DFT results

* Nb$_{4}$AlC$_{3}$ (space group P6$_{3}$/mmc), shear strain of +3.6% between the [1$\bar{1}$00] and [11$\bar{2}$0] directions: MACE-MPA-0 (machine-learned potential) energy relative to the unstrained cell 6.654 meV/atom, shear stress 4.515 GPa
* Sn$_{3}$MoS$_{8}$ (space group P$\bar{6}$m2): PBE+D3(BJ) volume 20.8 Å³ per atom
* t-barium tetrafluorostannate, (001) in-plane biaxial strain of -0.8%: DFT-HSE06 calculated band gap 4.54 eV
* ilmenite-type magnesium metagermanate (space group R$\bar{3}$): DFT-PBE density 4.764 g/cm³, mean distance to the nearest neighbour 1.925 Å, lattice constant a 5.013 Å, lattice constant c 13.93 Å, mean distance from the Ge site to its 3 nearest neighbours 1.896 Å [experiment: density = 4.97 g/cm³ (ilmenite), a = 4.933, c = 13.734 Å (ilmenite type, high-pressure phase)]
* VW$_{3}$S$_{8}$ (space group Pmm2), under an applied pressure of 8 GPa: GFN1-xTB (tight binding) density of states within about 0.4 eV of the Fermi level 0.341 states/eV per atom
* LiCdSn (space group P6$_{3}$/mmc): PBE+rVV10L (remark: doubtful: it includes the strain energy of another functional's geometry) formation energy -0.16 eV per atom
* Ga6N5P (space group P3m1): PET-MAD-S 1.6 (machine-learned potential) volume 12.6 Å³ per atom
* Ti$_{3}$Al$_{5}$ (space group Pmmm), ε = +2% along [100], all other strain components zero: EAM (force field) energy relative to the unstrained cell 3.730 meV/atom, uniaxial stress, positive in tension 3.472 GPa
* SnSi$_{3}$O$_{8}$ (space group C2): rigid-ion Morse (force field) volume 14.8 Å³ per atom
* NaSn$_{3}$ (space group Pm$\bar{3}$m), ε_[001] = -2.4%, uniaxial: MACE-MPA-0 (machine-learned potential) volume 26.4 Å³ per atom
* Pb$_{2}$TiSnO$_{6}$ (space group P4/mmm): r²SCAN+rVV10 (remark: doubtful) mean electron effective mass 0.79 electron masses
* Ir (iridium): AM05 volume 14.0 Å³ per atom [experiment: volume = 14.15 Å³/atom (diffraction)]
* ScSn$_{2}$NbO$_{6}$ (space group P4/mmm): DFT-PBEsol (remark: without LO-TO splitting) highest zone-center phonon frequency 749 cm⁻¹
* TaRuNiAl (space group P4mm): DFT-r2SCAN formation energy -0.48 eV per atom
* TaTi2MoCN3 (space group #156), on the lattice of TaMoW2CN3: DFT-PBEsol density of states at the Fermi level 0.605 states/eV per atom, spin polarisation near the Fermi level 5.71 %, largest spin moment on one atom 0.345 μB
* rutile hafnia, +3.6% (001) biaxial strain, out-of-plane dimension fixed: DFT-PBE mean distance to the nearest neighbour 2.119 Å, shortest distance from Hf to its first shell of neighbours 2.119 Å, longest distance from Hf to its first shell of neighbours 2.185 Å
* RuCuAl$_{4}$ (space group Cmmm): PET-MAD-S 1.6 (machine-learned potential) formation energy -0.36 eV per atom
* Pt$_{4}$Ni$_{4}$Ge$_{3}$Si$_{5}$ (space group Pm): DFT-PBE density of states within about 0.4 eV of the Fermi level 0.290 states/eV per atom
* NbPI (space group P$\bar{6}$m2), at the lattice parameters of CrPI: rev-vdW-DF2 density of states within about 0.2 eV of the Fermi level 0.890 states/eV per atom
* zinc blende SnGe: PET-MAD-S 1.6 (machine-learned potential) volume 29.1 Å³ per atom
* Co$_{3}$IrSi$_{4}$ (space group R3): SevenNet-l3i5 (machine-learned potential) (remark: without LO-TO splitting) highest zone-center phonon frequency 390 cm⁻¹
* FePtPd$_{3}$Ni$_{3}$ (space group P$\bar{4}$m2), shear strain of +2.25% between the [001] and [100] directions: DFT (LDA) calculated band gap 0.00 eV
* HfPtZr$_{2}$Te$_{8}$, atomically thin sheet: DFT-PBEsol work function 4.81 eV
* WMoTe4, sheet, -0.75% uniaxial strain in its plane, at right angles to a shortest lattice vector: PET-OMat-S (machine-learned potential) energy relative to the unstrained cell 0.551 meV/atom, uniaxial stress, positive in tension -0.610 N/m
* Zr$_{2}$TiNbC$_{2}$Si$_{2}$ (space group Pmm2), (010) in-plane biaxial strain of -0.8%: MS2 density of states within about 0.2 eV of the Fermi level 0.464 states/eV per atom
* KCoF$_{3}$ (potassium cobalt trifluoride) (space group P4/mmm), under an applied pressure of 3 GPa: DFT (LDA) net magnetic moment 0.00 μB per atom
* HgMg3S2Te2 (space group P3m1): DFT-PBEsol volume 28.0 Å³ per atom
* Hf3SnS8 (space group P-3m1), +3% biaxial strain in the (0001) plane, other dimensions held: DFT-PBEsol calculated band gap 0.86 eV
* ScTaSbP (space group P-6m2), -1.2% uniaxial strain along [1-100]: DFT-PBEsol mean transverse strain 0.406 %
* LaAlTa$_{2}$O$_{8}$ (space group P2): DFT-PBEsol (remark: doubtful) hole mass (harmonic mean over directions) 2.235 m_e
* SnGeSi (space group P3m1), ε_[0001] = -1.2%, uniaxial: DFT-r2SCAN lattice constant a 4.181 Å, lattice constant c 10.12 Å, density 4.754 g/cm³, mean distance to the nearest neighbour 2.519 Å, shortest distance from Ge to its first shell of neighbours 2.443 Å, longest distance from Ge to its first shell of neighbours 2.589 Å
* EuPb$_{3}$ (space group Pm$\bar{3}$m): SevenNet-0 (machine-learned potential) (remark: not the ground state) lowest optical phonon at the zone centre (negative if imaginary) 33.59 cm⁻¹